First-principles data

crystal & space group & case & theory & remark & result & lab value \\
\hline
Al$_{8}$Cu$_{3}$Co & C2 & - & GGA-PBEsol & - & a 7.565 angstrom; lattice parameter b 5.971 angstrom; c-axis lattice parameter 7.721 angstrom; ρ 4.547 g/cm^3; mean nearest-neighbour distance 2.448 angstrom; β (conventional cell) 102.9 degrees & - \\
Ba2ScNbO6 & P4/mmm & +1% uniaxial strain along [110] & r²SCAN & - & a 4.131 angstrom; c-axis lattice parameter 8.286 angstrom; ρ 5.971 g/cm^3; mean nearest-neighbour distance 2.177 angstrom; shortest Sc–neighbor distance in the first coordination shell 2.066 angstrom; distance from Sc to its farthest first-shell neighbor 2.207 angstrom & - \\
Ti$_{2}$GeO$_{6}$ & C222 & - & GGA-PBE & - & a 5.703 angstrom; lattice parameter b 9.759 angstrom; c-axis lattice parameter 6.221 angstrom; ρ 2.536 g/cm^3; mean nearest-neighbour distance 1.784 angstrom & - \\
ordered GaP$_{0.2}$Sb$_{0.8}$ & P4/mmm & 1.5 GPa & r²SCAN & - & a 3.588 angstrom; ρ 6.800 g/cm^3; mean nearest-neighbour distance 2.930 angstrom; volume change -2.546 % & - \\
ordered Ge$_{0.4}$Si$_{0.6}$ & R3m & - & GGA-PBE & - & a 3.939 angstrom; c-axis lattice parameter 48.22 angstrom; ρ 3.529 g/cm^3; mean nearest-neighbour distance 2.404 angstrom; shortest Ge–neighbor distance in the first coordination shell 2.415 angstrom; distance from Ge to its farthest first-shell neighbor 2.429 angstrom & - \\
WGd$_{3}$B$_{6}$Si & Cmcm & - & PBE+U & - & a 3.585 angstrom; lattice parameter b 16.15 angstrom; c-axis lattice parameter 9.890 angstrom & - \\
Ta$_{2}$O$_{5}$ & Pmm2 & (001) biaxial strain, ε = +2% & GGA-PBE & - & a 3.943 angstrom; lattice parameter b 7.565 angstrom; c-axis lattice parameter 6.163 angstrom; ρ 7.982 g/cm^3; mean nearest-neighbour distance 1.964 angstrom; shortest Ta–neighbor distance in the first coordination shell 1.929 angstrom & unstrained Ta2O5 (phase not stated): density 8.2 g/cm³ (given as specific gravity) \\
ordered Ba$_{0.5}$Ca$_{0.5}$BiSb & Cm & - & GGA-PBE & - & a 10.33 angstrom; lattice parameter b 4.322 angstrom; c-axis lattice parameter 10.03 angstrom; ρ 6.493 g/cm^3; mean nearest-neighbour distance 3.242 angstrom; β (conventional cell) 106.7 degrees & - \\
Sc2Se2Te & R3m & -1.5% biaxial strain in the (0001) plane & PBE+D3(BJ) & - & a 3.822 angstrom; c-axis lattice parameter 28.60 angstrom; ρ 5.169 g/cm^3; mean nearest-neighbour distance 2.716 angstrom; shortest Te–neighbor distance in the first coordination shell 2.794 angstrom; distance from Te to its farthest first-shell neighbor 2.794 angstrom & - \\
kagome Sn$_{6}$Mn$_{6}$Lu & - & - & GGA-PBE & - & a 5.433 angstrom; c-axis lattice parameter 8.965 angstrom; ρ 8.816 g/cm^3; mean nearest-neighbour distance 2.758 angstrom & a = 5.507, c = 8.994 Å \\
anduoite (RuAs$_{2}$) & - & uniaxial strain ∥ [010]: +1% & GGA-PBEsol & - & a 5.413 angstrom; lattice parameter b 6.232 angstrom; c-axis lattice parameter 2.966 angstrom; ρ 8.329 g/cm^3; mean nearest-neighbour distance 2.449 angstrom; shortest Ru–neighbor distance in the first coordination shell 2.449 angstrom & RuAs2 (Pnnm): a = 5.428, b = 6.183, c = 2.969 Å (diffraction, on the paper's own axes); unstrained RuAs2 (loellingite, Pnnm): density 8.364 g/cm³ (298 K) \\
Al2Cu & P-3m1 & +2% biaxial strain in the (0001) plane & GGA-PBEsol & - & a 2.889 angstrom; c-axis lattice parameter 6.131 angstrom; ρ 4.404 g/cm^3; mean nearest-neighbour distance 2.548 angstrom; shortest Al–neighbor distance in the first coordination shell 2.548 angstrom; distance from Al to its farthest first-shell neighbor 2.889 angstrom & unstrained Al2Cu (I4/mcm): density 4.35 g/cm³ \\
PbRu$_{2}$SrO$_{6}$ & P4/mmm & 2 GPa & r²SCAN & - & a 3.934 angstrom; c-axis lattice parameter 7.822 angstrom; ρ 8.132 g/cm^3; mean nearest-neighbour distance 2.122 angstrom & - \\
matlockite-type YOCl & - & - & GGA-PBEsol & - & a 3.864 angstrom; c-axis lattice parameter 6.574 angstrom; ρ 4.750 g/cm^3; mean nearest-neighbour distance 2.489 angstrom; shortest Cl–neighbor distance in the first coordination shell 3.011 angstrom; distance from Cl to its farthest first-shell neighbor 3.864 angstrom & a = 3.903, c = 6.597 Å (PbFCl type) \\
Mg4As2BrCl & P2/m, no. 10 & - & GGA-PBE & doubtful: the cell's symmetry or starting geometry may have kept it from a lower structure & a 6.827 angstrom; lattice parameter b 4.049 angstrom; c-axis lattice parameter 6.949 angstrom; ρ 3.309 g/cm^3; mean nearest-neighbour distance 2.726 angstrom; β (conventional cell) 108.8 degrees & - \\
ordered Sc$_{0.5}$In$_{0.5}$N & P2/m & - & GGA-PBEsol & - & a 5.586 angstrom; lattice parameter b 3.238 angstrom; c-axis lattice parameter 10.68 angstrom; ρ 6.555 g/cm^3; mean nearest-neighbour distance 2.254 angstrom; β (conventional cell) 99.76 degrees & - \\
InGaNAs & R3m & 3 GPa & rVV10 & - & a 3.129 angstrom; c-axis lattice parameter 25.91 angstrom; ρ 6.202 g/cm^3; mean nearest-neighbour distance 2.165 angstrom; shortest Ga–neighbor distance in the first coordination shell 1.929 angstrom; distance from Ga to its farthest first-shell neighbor 1.929 angstrom & - \\
BaCdAs2O7 & P-1 & +1.5% biaxial strain in the (001) plane & GGA-PBEsol & - & a 5.908 angstrom; lattice parameter b 7.435 angstrom; c-axis lattice parameter 7.632 angstrom; ρ 5.204 g/cm^3; mean nearest-neighbour distance 1.847 angstrom; shortest As–neighbor distance in the first coordination shell 1.691 angstrom & BaCdAs2O7 (P-1): a = 5.811, b = 7.295, c = 7.72 Å (single crystal, single-crystal X-ray diffraction, on the paper's own axes) \\
Ti3N2O3 & Cmc21 & +2.4% biaxial strain in the (001) plane & GGA-PBE & - & a 3.847 angstrom; lattice parameter b 10.16 angstrom; c-axis lattice parameter 9.876 angstrom; ρ 3.780 g/cm^3; mean nearest-neighbour distance 1.944 angstrom; shortest O–neighbor distance in the first coordination shell 1.947 angstrom & - \\
GeSi$_{2}$N$_{4}$ & Pm & 5 GPa & GGA-PBEsol & - & a 7.716 angstrom; lattice parameter b 2.959 angstrom; c-axis lattice parameter 7.744 angstrom; ρ 3.997 g/cm^3; mean nearest-neighbour distance 1.749 angstrom; shortest N–neighbor distance in the first coordination shell 1.716 angstrom & - \\
ordered In$_{0.25}$Ga$_{0.5}$Al$_{0.25}$Sb$_{0.5}$As$_{0.5}$ & Cm & 2 GPa & GGA-PBE & - & a 14.12 angstrom; lattice parameter b 4.260 angstrom; c-axis lattice parameter 7.357 angstrom; ρ 5.138 g/cm^3; mean nearest-neighbour distance 2.535 angstrom; shortest Sb–neighbor distance in the first coordination shell 2.629 angstrom & - \\
ordered CdS$_{0.5}$Se$_{0.5}$ & Cm & 44% unlike-species pairs, Cm ordering & r²SCAN & - & a 15.69 angstrom; lattice parameter b 4.255 angstrom; c-axis lattice parameter 10.12 angstrom; ρ 5.135 g/cm^3; mean nearest-neighbour distance 2.584 angstrom; β (conventional cell) 105.3 degrees & - \\
ordered GaHf$_{0.5}$Zr$_{0.5}$P$_{2}$F & Imm2 & 4 GPa & GGA-PBEsol & - & a 3.743 angstrom; lattice parameter b 14.82 angstrom; c-axis lattice parameter 6.481 angstrom; ρ 5.273 g/cm^3; mean nearest-neighbour distance 2.295 angstrom; shortest F–neighbor distance in the first coordination shell 2.161 angstrom & - \\
TiTaAl6 & Cmmm & - & r²SCAN & - & a 5.407 angstrom; lattice parameter b 8.551 angstrom; c-axis lattice parameter 5.409 angstrom; ρ 5.188 g/cm^3; mean nearest-neighbour distance 2.700 angstrom; shortest Ti–neighbor distance in the first coordination shell 2.703 angstrom & - \\